Simulation summary

GeSi5 [I-4m2], (100) surface, 7.7 Å film, hydrogen-capped
functional: r2SCAN
calculated band gap: 1.41 eV

tetragonal stannic sulfide [No. 137]
functional: HSE06@PBE
calculated band gap: 1.83 eV
observed: SnS2 (hexagonal, P-3m1): band gap 2.3 eV

Fe2Co3Al [P4/mmm]
functional: r2SCAN
calculated band gap: 0.00 eV

orthorhombic nickel trialuminide (010) surface [No. 62], 3.7 Å thick
functional: PBEsol
calculated band gap: 0.00 eV
observed: bulk NiAl3 (Pnma): band gap 0 eV (metallic, no gap)

monoclinic ordered Ga₀.₅Al₀.₅As (010) surface [No. 8], 6.0 Å thick
functional: HSE06@PBE
calculated band gap: 1.61 eV

elemental rhodium, (110)-oriented film, thickness ~8 Å, Ni replacing the outermost Rh atoms
functional: PBEsol
calculated band gap: 0.00 eV

rock-salt InN [Fm-3m], (001) surface, 7.0 Å film
functional: WC
calculated band gap: 0.00 eV
observed: bulk InN (wurtzite, P63mc): band gap 0.69 eV (298 K)

Al8P4Sb3As [R3m]
functional: HSE06@PBE
calculated band gap: 1.18 eV

hexagonal WSeTe [No. 186], two-dimensional structure, 4 layers thick
functional: PBE+D3(BJ)
calculated band gap: 0.00 eV

monoclinic BiSb₃S₃Te₃ [No. 8]
functional: HSE06@PBE
calculated band gap: 0.51 eV

monoclinic SnGeSb₄Se₈ [No. 8], two-dimensional structure, layer number N = 1
functional: LDA
remark: doubtful: the gap is so narrow that the bands may be crossed or inverted
calculated band gap: 0.04 eV

rhombohedral ordered Zn₀.₅Hg₀.₅Te (11-20) surface [No. 160], 6.8 Å thick
functional: r2SCAN+rVV10
calculated band gap: 1.39 eV

orthorhombic scandium vanadium germanide ScVGe₄ (110) surface [No. 22], 4.4 Å thick
functional: PBE
calculated band gap: 0.00 eV

monoclinic As₄P₃Br₃ [No. 8], two-dimensional structure, 2 layers thick
functional: LDA
calculated band gap: 0.56 eV

orthorhombic MoSSe [No. 62], two-dimensional structure, 4 layers thick
functional: HSE06@PBE
calculated band gap: 1.49 eV
observed: MoSSe (Janus 1H monolayer, P3m1): optical gap 1.75 eV (monolayer, 77 K, photoluminescence)

hexagonal Au-Cu-Sn compound AuCuSn₂ (11-20) surface [No. 187], 8.5 Å thick
functional: PBEsol
calculated band gap: 0.00 eV